First-principles data

formula	space group	case	functional	result	experimental value
L12 Ni3Ge	-	at 6 GPa	SCAN	calculated band gap 0.00 eV	-
ZrGeO4	P-4m2, No. 115	at 12 GPa	DFT-PBEsol	change in volume -5.944 %	-
theta-TaN	P-6m2, No. 187	-	rev-vdW-DF2	volume 10.7 Å³/atom	volume 10.78 Å³/atom (diffraction)
AuNiO2	P63/mmc	-	DFT-PBEsol	density of states within about 0.2 eV of the Fermi level 0.570 states/eV per atom; spin polarisation near the Fermi level 53.43 %; largest spin moment on one atom 0.556 μB	-